orthorhombic NiSc2Mg2 [Fmmm] was studied in HISS, where its atomic volume equals 20.3 Å^3/atom.
Within r2SCAN meta-GGA, trigonal ordered Sn0.375Ge0.25Si0.375 [P3m1] is found to have an atomic volume of 26.0 Å^3/atom.
tetragonal ordered GaP0.5As0.25Sb0.25 [P-4m2] was studied in GGA-PBEsol, where its atomic volume equals 22.7 Å^3/atom.
Within r2SCAN meta-GGA, tetragonal Al2GaW [I4/mmm] is found to have an atomic volume of 14.9 Å^3/atom.
Within GGA-PBEsol, monoclinic ordered Ta0.5Nb0.5Mo [C2/m] is found to have an atomic volume of 16.3 Å^3/atom.
rhombohedral SnPb2Mg2S5 [R3m] was studied in GGA-PBEsol, where its atomic volume equals 22.0 Å^3/atom.
Within MACE-MPA-0 (machine-learned potential), Ag2Al3 [P-3m1] is found to have an atomic volume of 18.4 Å^3/atom.
monoclinic ScLuCCl2 [P2/m] was studied in HSE06+D3(BJ), where its atomic volume equals 18.5 Å^3/atom.
Within MACE-MPA-0 (machine-learned potential), rhombohedral Sc3LuO6 [R3] is found to have an atomic volume of 12.3 Å^3/atom.
trigonal AlIn2P2As [P3m1] was studied in GFN1-xTB (tight binding), where its atomic volume equals 24.5 Å^3/atom.
Within optB88-vdW, tetragonal In3AgSb2Te2 [P-4m2] is found to have an atomic volume of 36.3 Å^3/atom.
Within MS-PBEl, hexagonal AuYO2 [P63/mmc] is found to have an atomic volume of 16.8 Å^3/atom.
Within GGA-PBEsol, tetragonal ordered HgSe0.2Te0.8 [I-4] is found to have an atomic volume of 33.3 Å^3/atom.
Within GGA-PBEsol, Mn [R-3m] (+2% biaxial strain in the (0001) plane) is found to have an atomic volume of 10.6 Å^3/atom. Measurements on unstrained Mn (I-43m) find a volume of 12.20 Å³/atom (diffraction).
Within Stillinger-Weber (force field), rhombohedral CdS [R3m] ((0001) in-plane biaxial strain of +0.75%) is found to have an atomic volume of 25.1 Å^3/atom. Experimentally, unstrained CdS (F-43m) has a volume of 24.81 Å³/atom (diffraction).
Within r2SCAN meta-GGA, hexagonal Al3NiMg2 [P63/mmc] is found to have an atomic volume of 16.1 Å^3/atom.